DFT results

Q: What does PBEsol give for cubic Na3SbSe4?
A: The lowest optical phonon at the zone centre (negative if imaginary) is 60.51 cm⁻¹.

Task: estimate the PBE result for Li4CSe6O (space group P31m).
Answer: density 3.924 g/cm³, mean distance to the nearest neighbour 2.194 Å, lattice constant a 5.962 Å, lattice constant c 7.280 Å and mean distance from the Se site to its first shell of neighbours 1.947 Å

Task: estimate the PBE result for FeMn3Si4 (space group R3) (+2% uniaxial strain along [0001]).
Answer: net magnetic moment 0.37 μB/atom

Task: estimate the LDA result for Na9Pb4 (space group Cmcm) (remark: doubtful: it includes the strain energy of another functional's geometry).
Answer: formation energy -0.20 eV/atom
In experiments on Na9Pb4 (P63/mmc), the formation enthalpy is -272 kJ/mol (298 K).

Q: What does PBEsol give for CrHfSr2O6 (space group P4/mmm)?
A: The formation energy is -2.95 eV/atom.

Task: estimate the MACE-MPA-0 (machine-learned potential) result for Li2GeO3 (space group Cmc21).
Answer: volume 11.1 Å³/atom
Measurements on it find a volume of 10.66 Å³/atom (diffraction).

Q: What does PBEsol give for NiCo3Fe4 (space group Cmmm) (-0.5% biaxial strain in the (001) plane)?
A: The volume is 11.0 Å³/atom.

Task: estimate the PBE result for AlPt12Mn3 (space group P-6m2).
Answer: formation energy -0.39 eV/atom

Q: What does PET-OMat-S (machine-learned potential) give for RuTa3O8 (space group Cmmm) (remark: without LO-TO splitting)?
A: The highest zone-center phonon frequency is 744 cm-1.

Q: What does r2SCAN give for ScInN2 (space group I41/amd) (remark: doubtful: it includes the strain energy of another functional's geometry)?
A: The energy relative to the Cm order is 1.547 meV/atom.

Q: What does PBEsol+D3(BJ) give for SnPbO2 (space group P4mm)?
A: The volume is 17.5 Å³/atom.

Q: What does GW (G₀W₀@PBE) give for ordered Si0.5Sn0.5 (space group P63mc)?
A: The calculated smallest direct gap is 0.597 eV.

Task: estimate the PBE result for ordered SnS0.2Te0.8 (space group I4/mmm) (-1.5% uniaxial strain along [001]).
Answer: energy relative to the unstrained cell 2.526 meV/atom and uniaxial stress, positive in tension -1.769 GPa

Task: estimate the PET-OMat-S (machine-learned potential) result for TaCe3O6Cl3 (space group P63/m) (+0.8% biaxial strain in the (0001) plane).
Answer: energy relative to the unstrained cell 0.913 meV/atom and mean in-plane stress, positive in tension 1.143 GPa

Task: estimate the SevenNet-l3i5 (machine-learned potential) result for Cu2BC2 (space group I4/mmm) (remark: doubtful: it relaxed to a cell whose proportions differ from the given one's by over 8%).
Answer: volume 9.8 Å³/atom

Task: estimate the PBEsol result for AlFe (space group Pm-3m) (-2% biaxial strain in the (001) plane).
Answer: net magnetic moment 0.36 μB/atom

Q: What does SevenNet-0 (machine-learned potential) give for Hg2CdSTe2 (space group Imm2) (remark: without LO-TO splitting)?
A: The highest zone-center phonon frequency is 205 cm-1.

Task: estimate the PBE result for MoTaO4 (space group Cmmm).
Answer: formation energy -2.16 eV/atom

Q: What does vdW-DF give for SbBN2 (space group Pmma)?
A: The density of states within about 0.2 eV of the Fermi level is 0.497 states/eV per atom.

Q: What does HSE06@PBE give for AlGa2InO6 (space group R3) (+1.5% uniaxial strain along [0001])?
A: The calculated band gap is 4.30 eV.

Q: What does PET-OMat-S (machine-learned potential) give for Zn6S3SeTe2 (space group P3m1) (remark: without LO-TO splitting)?
A: The highest zone-center phonon frequency is 314 cm-1.

Q: What does PBE give for MoOF2 (space group P4/mmm) (at 3 GPa)?
A: The volume is 15.3 Å³/atom.

Q: What does non-SCC DFTB (tight binding) give for C (space group Fd-3m)?
A: The volume is 5.7 Å³/atom.
Experimentally, C (Fd-3m) has a volume of 5.67 Å³/atom (313 K, diffraction).

Task: estimate the PBEsol result for SnCdSeTe (space group P4/mmm).
Answer: density 6.872 g/cm³, mean distance to the nearest neighbour 2.956 Å, lattice constant a 4.181 Å, lattice constant c 6.051 Å and mean distance from the Cd site to its 6 nearest neighbours 2.979 Å

Task: estimate the MACE-MPA-0 (machine-learned potential) result for Ni3Fe2Mn (space group P4/mmm).
Answer: bulk modulus 143 GPa

Task: estimate the r2SCANh result for GaN.
Answer: calculated band gap 3.07 eV
When it is measured, the band gap is 3.44 eV (2H, direct).

Q: What does PBE+D3(BJ) give for WReSnSe6 (space group Cm) (-1% biaxial strain in the (001) plane)?
A: The lattice constant a is 11.88 Å, the lattice constant b is 3.146 Å, the lattice constant c is 10.56 Å, the density is 8.425 g/cm³, the mean distance to the nearest neighbour is 2.574 Å and the shortest distance from W to its first shell of neighbours is 2.528 Å.

Q: What does PBEsol give for B6N5P (space group R3)?
A: The transverse speed of sound in a polycrystal is 9.360 km/s and the elastic Debye temperature is 1615 K.

Task: estimate the HSE03 result for PtWS4 (space group C2/m) (at 3 GPa).
Answer: calculated band gap 0.71 eV

Task: estimate the r2SCAN+rVV10 result for ZnMnS2 (space group Cm).
Answer: net magnetic moment 0.00 μB/atom

Q: What does PBEsol give for IrMgSr2O6 (space group Fm-3m) (-3.6% biaxial strain in the (001) plane) (remark: not the ground state)?
A: The net magnetic moment is 0.10 μB/atom.

Task: estimate the SCAN result for Cs2AgSbBr6 (space group P4/mmm) (at 6 GPa).
Answer: density of states within about 0.2 eV of the Fermi level 0.122 states/eV per atom